Simulation summary

At the DFT-PBE level, ScNbO4 [P-4m2] (pressurized to 12 GPa) shows a calculated band-gap energy of 1.77 eV. Experimentally, ScNbO4 (monoclinic wolframite-type, P2/c) at ambient pressure has a band gap of 4.8 eV (powder, UV-vis diffuse reflectance). At the r²SCAN+D3(BJ) level, WSTe [Pm] (-3% uniaxial strain along [010]) shows a calculated band-gap energy of 0.00 eV.